First-principles data

Compound & Symmetry & Case & Method & Remark & Result & experimental value \\
\hline
YNiAl2(130) & Cmcm & spin polarization neglected & PBEsol & - & E_vac − E_F 3.7 eV & - \\
Ca5Sb3 & P63/mcm & - & r2SCAN+rVV10 & - & cell volume per atom 30 Å³/atom & volume 31.02 Å³/atom (diffraction) \\
ZrTi2O6 & P1 & neutral O vacancy (V_O), O-rich limit & r²SCAN & - & E_f 5.5 eV & - \\
YZrRu2 & P4/mmm & (102) surface & PBEsol & - & surface energy σ 2.1 J m⁻² & - \\
La8Ge5Bi & I-4 & Zn at an interstitial site (Zn_i) & r²SCAN & - & binding energy (BE) of one additional Zn atom -1.14 eV; insertion voltage for a single Zn atom -0.57 V; ΔV on adding one Zn atom 9.6 Å³; net cell magnetic moment change ΔM for one added Zn atom 1.44 Bohr magnetons & - \\
Hf3Co2Au3(21-31) & P-62m & - & r²SCAN & - & surface energy σ 1.9 J m⁻² & - \\
Zn15SnSi16As16P16 & C2 & spin polarization neglected & r2SCANh & - & formation enthalpy -0.3 eV atom⁻¹ & - \\
Hg2ZnTe3(010) & Cc & - & r2SCAN+rVV10 & - & E_vac − E_CBM (semilocal DFT) 4.93 eV; ionisation energy I at the semilocal level 5.14 eV & - \\
Zr2InN(10-10) & P63/mmc & - & r²SCAN & on (10−10), with the saddle 0.43 eV below the gas & dissociative adsorption barrier of gas-phase H2O (r2SCAN) 0.00 eV & - \\
CsMg2P3O10 & Pbcn & - & HSE06 & - & calculated band gap 6.8 eV & - \\
CuF & Fm-3m & no spin & PBE0 & - & cell volume per atom 12 Å³/atom & - \\
Sr6CaZr(BO3)6 & R-3 & - & r²SCAN & - & magnetic moment per atom 0.0 μB/atom & - \\
TiAu2 & I4/mmm & no spin & r²SCAN & - & shear elastic modulus 38.6 GPa; Young modulus 108 GPa & - \\
Sr3Ag2Au3 & Cmcm & - & r2SCAN+rVV10 & - & magnetic moment per atom 0.0 μB/atom & - \\
V5SiC2(010) & Immm & - & r²SCAN & - & surface energy σ 2.9 J m⁻² & - \\
Li2Pd2H & P4/mmm & - & r²SCAN & - & K_0 81 GPa & - \\
MnP-type molybdenum monoarsenide(101) & - & - & the study of adsorption in BEEF-vdW (on RPBE's structures) & - & BEEF-vdW ensemble spread of the O* binding energy 0.18 eV; BEEF-vdW ensemble spread of the N* binding energy 0.17 eV; σ_BEEF-vdW(ΔE_ads(N) − ΔE_ads(O)) 0.16 eV & - \\
TbCd3 & P63/mmc & - & r²SCAN & 4f moments left out & magnetic moment per atom 0.0 μB/atom & - \\
SrNi2Sb2 & I4/mmm & - & r2SCAN+rVV10 & - & formation enthalpy -0.6 eV atom⁻¹ & - \\
Ir4Al3Si & I4/mmm & - & r2SCAN, from the Fermi surface & - & average unscreened plasma frequency 6.45 eV & - \\
LaY31Ag32 & Im-3m & - & r²SCAN & - & K_0 72 GPa & - \\
Sc6ReO12 & R-3 & - & r2SCAN+rVV10 & - & shear elastic modulus 72 GPa; Young modulus 191 GPa & - \\
Hg8Cd3MoTe12 & P1 & - & r2SCAN+rVV10 & - & mass density 7.18 g/cm^3; formation energy ΔE_cp relative to the most competing phases 107 meV/atom; cohesive energy (E_coh) 2.07 eV atom⁻¹; Fermi-level density of states 0.04 per eV per atom & - \\
Co3SnB & Pm-3m & - & r²SCAN & - & magnetic moment per atom 0.6 μB/atom & - \\
SmCdGa & P-62m & pair: Cd Ga & a learned potential, in random cells that it relaxed and DFT didn't & - & ordering energy from a machine-learning potential, with cells relaxed by the potential rather than by DFT 89 meV/atom & - \\
In2TeS2(20-1) & Cc & - & r2SCAN+rVV10 & perhaps lowered by a distortion & surface energy σ 0.6 J m⁻² & - \\
Nd3Rh7Sb4 & C2/m & - & r²SCAN & - & cell volume per atom 20 Å³/atom & - \\
Cu2CrSe4 & P-42m & start: HSE06 & GW (G0W0@HSE06) & - & calculated band gap 0.8 eV & - \\
MgPt5Si & P4/mmm & - & r²SCAN & - & calculated band gap 0.0 eV & - \\
triclinic La2W2O9 & - & - & r2SCAN+rVV10 & - & cell volume per atom 13 Å³/atom & volume 13.37 Å³/atom (293 K, diffraction) \\
Co12Ga3Ge & R-3m & - & r²SCAN & - & magnetic moment per atom 1.2 μB/atom & - \\
Mn8Co & I4/mmm & - & r²SCAN & - & shear elastic modulus 66 GPa; Young modulus 161 GPa & - \\